Simulation summary

A 2D sheet of MoSSe (+1.5% in-plane biaxial strain) was studied in r²SCAN (remark: without LO-TO splitting), where its highest optical phonon frequency at Γ equals 419 cm-1.

Within GGA-PBEsol, Ge5Si9 (space group R3m) is found to have a volume per atom of 20.9 Å3/atom.

Within rigid-ion Morse (force field), lithium orthogermanate (space group Cmcm) is found to have a volume per atom of 9.8 Å3/atom. In experiments on it, the volume is 9.60 Å³/atom (diffraction).

PbCd2S3 (space group P1) was studied in GGA-PBEsol (remark: doubtful: the cells may differ in a second way, such as a distortion that only some of them made, so their differences needn't come from the stated change), where its energy difference ΔE with respect to the Imm2 ordered configuration equals -17.31 meV/atom.

Li (space group Im-3m) was studied in PW91, where its stiffness matrix element C44 equals 13.19 GPa and its Poisson's ratio ν_H in the Hill approximation equals 0.358. In experiments on it, the C44 is 8.82 GPa (single crystal, 300 K) and the Poisson's ratio is 0.362 (bcc, 298 K, annealed).

YFO (space group Pm-3m) was studied in PBE+U, where its magnetization M equals 1.00 μB per atom.

aluminium antimonide (space group I-4m2) was studied in PET-OMAD-S (machine-learned potential) (remark: doubtful: the cell is unstable against strain in DFT), where its Hill shear modulus equals 24.80 GPa, its modulus of elasticity (Hill average) equals 65.87 GPa, its stiffness matrix element C11 equals 88.39 GPa, its stiffness matrix element C12 equals 65.71 GPa, its stiffness matrix element C13 equals 43.76 GPa and its stiffness matrix element C33 equals 93.56 GPa. As measured, AlSb (F-43m) has a shear modulus of 32.5 GPa (isotropic average). As measured, AlSb (zincblende, F-43m) has a Young's modulus of 79.4 GPa (isotropic polycrystal average).

Co3PdTe4 (space group P2/m) (biaxial ε_∥ = -1.2%, (100) plane) was studied in DFT-LDA (remark: doubtful), where its calculated band-gap energy equals 0.00 eV.

MnFe2Pd3Ni6 (space group Pmm2) was studied in GGA-PBEsol, where its volume per atom equals 11.9 Å3/atom.

GeSnSSe (space group Amm2) (at 6 GPa) was studied in GGA-PBEsol, where its average DOS within approximately ±0.2 eV of the Fermi level equals 0.031 states/eV per atom.

Within rSCAN, cubic strontium hafnium oxide (space group Pm-3m) (external pressure of 8 GPa) is found to have a volume per atom of 13.2 Å3/atom.

A 2D sheet of yttrium trichloride was studied in GGA-PBEsol, where its IP equals 8.34 eV.